Calculated properties

HSE06@PBE predicts that In₆P₅As (P4̄m2) has a calculated lowest direct bandgap of 1.137 eV.
LDA gives Zr₂Ir (I4/mcm) (+0.5% biaxial strain in the (001) plane) a volume of 19 Å³ per atom.
PBE predicts that InScO₃ (P3m1) (on the lattice of YScO3) has a directionally averaged hole effective mass (harmonic mean) of 1.189 m_e.
PBE gives ordered ZrSi₀.₂₅Ge₀.₇₅ (Pmm2) an enthalpy of formation of -0.6 eV/atom.
PBE+D3(BJ) gives VW₂NbS₈ (P3m1) (+1.5% biaxial strain in the (0001) plane) a lattice strain Δd/d_0 of the (0001) planes of -0.432 %.
PBEsol+SOC predicts that Sn₃C₃Si₂ (P3m1) (remark: doubtful: it includes the strain energy of another functional's geometry) has an enthalpy of formation of 0.7 eV/atom.
HSE06@PBE gives Si₂CN₄ (Aea2) a calculated E_gap of 5.7 eV.
revTPSS predicts that VNbO₄ (Cmmm) has a density of states N(E) averaged over approximately E_F ± 0.2 eV of 0.432 states/eV per atom, a spin polarization around the Fermi energy of 79.64 % and a largest on-site spin moment of 1.577 μ_B.
GFN1-xTB (tight binding) gives Ti₃CN₂ (C2/c) an incompressibility of 246 GPa.
In the lab, SnO2 (P42/mnm) shows a band gap of 3.7 eV (n-type). HSEsol gives SnO₂ (P3₂21) (on the lattice of TiO2) a calculated lowest direct bandgap of 3.586 eV.
PBE gives rock-salt BaSe (Fm-3m) a polycrystalline Poisson's ratio ν (Hill average) of 0.250, a polycrystalline longitudinal sound velocity of 3.649 km s⁻¹, an aggregate shear-wave velocity V_S of 2.107 km s⁻¹ and a θ_D^el of 208.7 K.
rVV10 gives Al₂B₂N₃Sb (P6̄m2) a density of states N(E) averaged over approximately E_F ± 0.2 eV of 0.521 states/eV per atom.
PBEsol predicts that GaAl2Sb2As (P3m1) (remark: doubtful: the gap is so narrow that the bands may be crossed or inverted) has a calculated lowest direct bandgap of 0.023 eV.
PBE predicts that ordered SnS₀.₅Se₀.₅ (P4/mmm) (-0.8% uniaxial strain along [100]) (remark: without LO-TO splitting) has a maximum zone-center phonon frequency (no LO-TO splitting) of 91 cm⁻¹.
PET-OMAD-S (machine-learned potential) gives Pb₂GaSbO₆ (P4/mmm) (+2% biaxial strain in the (100) plane) a total energy per atom referenced to zero strain of 8.500 meV/atom and a half-trace of the in-plane stress tensor (compression negative) of 5.196 GPa.
When MnB2 (P6/mmm) is measured, the ordered moment is 2.6 μB (for Mn, by neutron diffraction). PBEsol predicts that MnB₂ (P6/mmm) has a density of states N(E) averaged over approximately E_F ± 0.4 eV of 0.270 states/eV per atom and a largest on-site spin moment of 2.172 μ_B.
PET-OMAD-S (machine-learned potential) gives TiRh₂CuAl₈ (Cmmm) (+3% uniaxial strain along [001], other dimensions held) a total energy per atom referenced to zero strain of 9.592 meV/atom and a uniaxial stress (+ tensile, − compressive) of 5.670 GPa.
PBE predicts that RhIrO₄ (Cmmm) (+2.25% shear strain between [100] and [001]) has a density of states N(E) averaged over approximately E_F ± 0.2 eV of 0.546 states/eV per atom, a total energy per atom referenced to zero strain of 2.022 meV/atom and a tangential stress of 2.657 GPa.
LDA predicts that Ni₃Au₄ (Cm) (spins alternating (010) planes) has a net spin moment of 0.0 Bohr magnetons per atom.
PET-MAD-S 1.6 (machine-learned potential) gives Ta₃WC₄ (R3̄m) (-2% uniaxial strain along [0001]) a volume of 11 Å³ per atom.
In the lab, SiC (P63mc) shows a volume of 10.34 Å³/atom (diffraction). revTPSS predicts that wurtzite SiC has a volume of 10 Å³ per atom.
rev-vdW-DF2 predicts that BN (P6̄m2) (+1% biaxial strain in the (0001) plane) has a lattice strain Δd/d_0 of the (0001) planes of 0.052 %.
LDA gives IrCoAl₂ (Fm3̄m) a softest optical mode frequency at q = 0 (negative if unstable) of 206.0 cm⁻¹.
LDA gives CoAg (P6̄m2) (-3.6% uniaxial strain along [11-20]) a lattice parameter along the a axis of 2.655 Å, a lattice constant c of 4.420 Å, a ρ_calc of 10.56 g/cc, an average nearest-neighbor distance of 2.546 Å, a shortest Co–X distance (X in the first shell) of 2.546 Å and a longest Co bond length in the first coordination shell of 2.686 Å.
PBE predicts that LaPdIn (P6̄2m) has a calculated E_gap of 0.0 eV.
As measured, HfO2 (amorphous) has a band gap of 5.7 eV (electron energy loss spectroscopy). revPBE gives HfO2 (P42/nmc) a calculated E_gap of 4.7 eV.
PBEsol gives Au₄NF (P4̄3m) a ρ_calc of 12.52 g/cc.
PBE+D3(BJ) gives ordered HgSe₀.₇₅S₀.₂₅ (P4̄3m) a volume of 29 Å³ per atom.
vdW-DF-C09 predicts that AgCuNiSn (Pmm2) (-3% uniaxial strain along [001]) has a density of states N(E) averaged over approximately E_F ± 0.2 eV of 0.456 states/eV per atom.
EAM (force field) gives Ti₃TaCo₁₂ (R3̄m) a softest optical mode frequency at q = 0 (negative if unstable) of 79.22 cm⁻¹.
r²SCAN+D3(BJ)-ATM predicts that MgS (P6₃mc) (-2.25% biaxial strain in the (11-20) plane) has a directionally averaged hole effective mass (harmonic mean) of 0.730 m_e, a total energy per atom referenced to zero strain of 5.747 meV/atom and a half-trace of the in-plane stress tensor (compression negative) of -1.730 GPa.
PBEsol gives InAgCu₂ (P3̄m1) (remark: without LO-TO splitting) a maximum zone-center phonon frequency (no LO-TO splitting) of 214 cm⁻¹.